Computed values

monoclinic Ca7Nb2O12 in P2/c, monoclinic, (1 0 -1) slab by r2SCAN (remark: perhaps lowered by a distortion) => specific surface energy 1.12 J m-2
H2TeO4 in P21/c, (100) surface by r2SCAN+D4 => IP 7.87 eV
InAlSi2Se4S2 in I4/mcm, interstitial H by r2SCAN+rVV10, against HSE06's band edges => EA − EV 0.83 eV, depth of the deepest CTL from the closest band edge 0.83 eV, defect formation energy of interstitial hydrogen in the +1 charge state for EF at the top of the valence band 1.43 eV
triclinic Ca3SnGe2(BO3)6 in P-1, triclinic by HSE06 => calculated bandgap energy 6.40 eV
tetragonal CaPt2In7 in I4/mmm, tetragonal by r2SCAN => K0 72 GPa
orthorhombic Zn4BeO5 in Cmc21, orthorhombic by HSE06 => ΔEf -1.77 eV/atom
rhombohedral Ti4Pb2C3 in R-3m, rhombohedral by r2SCAN => K0 88 GPa
orthorhombic La6Zn2O6Te2Se3 in Imm2, orthorhombic, substitutional arsenic on the selenium site by r2SCAN, against HSE06's band edges => depth of the deepest CTL from the closest band edge 0.71 eV, dopant acceptor level above the VBM 0.71 eV
monoclinic MgZn2Be2Te5 in C2, monoclinic by r2SCAN => magnetic moment per atom 0.00 μB/atom
tetragonal AgBe2InSe4 in I-4, tetragonal by HSE06 => ΔEf -0.70 eV/atom
fluorite-type cobalt disilicide by r2SCAN, for its lowest face => E_surf 1.67 J m-2, work function 5.24 eV; vs experiment: work function = 4.77 eV (photoemission in ultrahigh vacuum)
hexagonal YNi6Ge6 in P6/mmm, hexagonal by r2SCAN => shear modulus 65 GPa, elastic modulus 172 GPa
cubic KNa2Sb in Fm-3m, cubic, (1 0 0) slab by r2SCAN+rVV10 => specific surface energy 0.52 J m-2
SrSnF6 in R-3 by r2SCAN => optical dielectric constant calculated with r2SCAN 2.31
hexagonal Pd5Pb in P6/mmm, hexagonal by r2SCAN => V/N 17.8 Å³/atom
tetragonal MnPd4 in I4/m, tetragonal by r2SCAN => V/N 14.9 Å³/atom
orthorhombic HfTa2Co2CuInSn2 in Imm2, orthorhombic by r2SCAN => V/N 18.0 Å³/atom
trigonal Mg3Si4H4Br6 in P-3m1, trigonal by r2SCAN+rVV10 => V/N 21.8 Å³/atom
CuTa2O6 in Immm, (010) surface by r2SCAN+U => specific surface energy 0.76 J m-2
Ba2ZnTeO6 in R-3m by r2SCAN+rVV10 => magnetic moment per atom 0.00 μB/atom
monoclinic Cr8Ni3Al in C2/m, monoclinic by r2SCAN => shear modulus 92 GPa, elastic modulus 223 GPa
orthorhombic caesium tin bromide, hydrogen interstitial by a hydrogen-like model (on r2SCAN+rVV10's band mass) (remark: a hydrogen-like estimate) => EA − EV 0.00 eV, depth of the deepest CTL from the closest band edge 0.00 eV
rhombohedral La4Cu2Ga2Si2BrF in R3m, rhombohedral by r2SCAN+rVV10, with faces that a learned potential relaxed and DFT didn't => energy of formation of a 5 nm nanocrystal based on surface slabs optimised with an ML potential instead of DFT -1.154 eV/atom
rhombohedral Zr11N12 in R-3m, rhombohedral by r2SCAN => mass per unit volume 6.83 g/cm^3, decomposition energy ΔEd (compound minus competing phases) 170 meV per atom, crystal binding energy relative to isolated atoms 6.96 eV/atom, electronic DOS g(EF) 0.26 per eV per atom
monoclinic CsLiO in P21/c, monoclinic by r2SCAN+rVV10 => shear modulus 13 GPa, elastic modulus 33 GPa
LiAgAu2Ti2O6 in Ama2 by r2SCAN => K0 130 GPa
cubic Zn3Si7P6 in I-43m, cubic by r2SCAN => V/N 20.5 Å³/atom
tetragonal KNaTlGaF6 in P42/mmc, tetragonal by r2SCAN => shear modulus 26 GPa, elastic modulus 68 GPa
Ti20S21 in Imm2 by r2SCAN+rVV10 => ΔEf -1.66 eV/atom
La7Al5Ti3O24 in R3 by HSE06 => calculated bandgap energy 4.81 eV
orthorhombic MgZnBe3Se3S2 in Cmc21, orthorhombic by r2SCAN+rVV10 => magnetic moment per atom 0.00 μB/atom
rhombohedral MgHgSeS in R3m, rhombohedral by r2SCAN+rVV10 => shear modulus 15 GPa, elastic modulus 42 GPa